{"formula": "CaSn2S5", "sg": "Pmmn, No. 59", "case": "sheet, thickness of 2 layers", "xc": "HSE06+D3(BJ)", "ionisation energy [eV]": 7.00}
{"formula": "CoPt", "sg": "P-1, No. 2", "xc": "HISS", "computed bandgap energy [eV]": 0.00, "measured": "CoPt (phase not stated): band gap 0 eV (metallic, no gap)"}
{"formula": "ZrRhAs (010) surface", "sg": "Pnma, No. 62", "case": "film 3.9 angstroms in thickness", "xc": "WC", "WF [eV]": 4.22}
{"formula": "HgGeF6", "sg": "R-3, No. 148", "case": "oxygen-on-fluorine substitution, 1 in every 24 substituted", "xc": "DFT-PBEsol", "total spin moment ms of the cell [Bohr magnetons]": 1, "largest atomic spin magnetic moment [Bohr magnetons]": 0.782}
{"formula": "Ta6Fe7 μ phase", "xc": "optPBE-vdW", "net magnetization [μB/atom]": 0.69}
{"formula": "Ir7Al", "sg": "Fm-3m, No. 225", "case": "tin-on-aluminum substitution, 1 in every 4 substituted", "xc": "PET-MAD-S 1.6 (machine-learned potential)", "substitutional energy [eV]": 1.50}
{"formula": "HfNi2As2", "sg": "P-3m1, No. 164", "xc": "PBEsol+DMFT", "largest persistent d-electron local moment in the paramagnet [Bohr magnetons]": 0.065, "largest unscreened (instantaneous) d-shell local moment [Bohr magnetons]": 0.992, "effective mass enhancement": 1.240}
{"formula": "AlBN2", "sg": "P3m1, No. 156", "xc": "LAK", "computed bandgap energy [eV]": 5.36}
{"formula": "SrLa2SnO6", "sg": "P21/c", "case": "(001) surface, 12.0 Å film", "xc": "DFT-r2SCAN", "computed bandgap energy [eV]": 2.40}
{"formula": "wurtzite aluminium antimonide", "xc": "DFT-PBEsol", "mean atomic volume [Å3/atom]": 29.3, "measured": "AlSb (F-43m): volume 28.86 Å³/atom (diffraction)"}
{"formula": "ordered Mo2As2.5P0.5", "sg": "Cm, No. 8", "xc": "DFT-HSE06", "formation enthalpy [eV/atom]": -0.38}
{"formula": "Mg2RhIn3", "sg": "Pmma, No. 51", "case": "neutral hydrogen interstitial defect, 24-atom supercell", "xc": "DFT-r2SCAN", "electronic density of states near the Fermi level (within about 0.4 eV) [states/eV per atom]": 0.279}
{"formula": "Sc4AsSb2Bi", "sg": "P2/m", "case": "neutral Bi-on-As antisite, 32-atom cell, from the pure elements", "xc": "r2SCAN+SOC", "remark": "doubtful: it includes the strain energy of another functional's geometry", "defect formation enthalpy ΔHf [eV]": 1.36}
{"formula": "Ca2CrTaO6", "sg": "C2/m", "case": "Ti substituting for Cr, 1 in 4", "xc": "DFT-PBEsol", "remark": "not the ground state", "substitutional energy [eV]": -2.55}
{"formula": "ordered Sn0.5Ge0.25Si0.25", "sg": "Cm, No. 8", "xc": "HSE03", "remark": "doubtful: the average over energy may be far from the value at the Fermi level itself, and can even change the other way", "electronic density of states near the Fermi level (within about 0.4 eV) [states/eV per atom]": 0.026}
{"formula": "Fe2CoNi4", "sg": "R3m, No. 160", "xc": "DFT-PBEsol", "lowest zone-centre optic mode frequency (negative when imaginary) [cm^-1]": 53.55}
{"formula": "Sr2Pt3AgAl4", "sg": "P-4m2, No. 115", "xc": "HSE12s", "electronic density of states near the Fermi level (within about 0.4 eV) [states/eV per atom]": 0.451}
{"formula": "CdGa2Se2Te2", "sg": "P1, No. 1", "xc": "MACE-MPA-0+D3(BJ) (machine-learned potential)", "bulk modulus B0 [GPa]": 36}
{"formula": "FePt3Cu2", "sg": "Cmmm", "xc": "DFT-PBEsol", "polycrystalline P-wave velocity [km/s]": 4.511, "shear sound speed (polycrystalline) [km/s]": 2.187, "ΘD (elastic) [K]": 308.4}
{"formula": "ordered Zr2.5Ti0.5Zn2 (110) surface", "sg": "P4/mmm, No. 123", "case": "film 4.6 angstroms in thickness", "xc": "DFT-r2SCAN", "specific surface energy [J m⁻²]": 1.72}
{"formula": "Rb2H2Te", "sg": "C2/c, No. 15", "xc": "DFT-PBEsol", "ΘD (elastic) [K]": 122.0}
{"formula": "SnS2 (stannic sulfide)", "sg": "R-3m, No. 166", "case": "sheet, 1 layer thick", "xc": "HSE12s", "electron affinity χ [eV]": 4.96, "measured": "SnS2 (P-3m1): electron affinity 4.16 eV (single crystal, 300 K, slight surface contamination, possible band bending, XPS and IPES)"}
{"formula": "BaPt3", "sg": "R-3m", "case": "(10-10) surface, 7.9 Å film", "xc": "DFT-HSE06", "remark": "doubtful: it includes the strain energy of another functional's geometry", "specific surface energy [J m⁻²]": 1.42}
{"formula": "Nb3B4", "sg": "C2/m", "case": "In substituting for Nb (7-fold site), 1 in 15", "xc": "TM", "remark": "doubtful: it includes the strain energy of another functional's geometry", "substitutional energy [eV]": 3.81}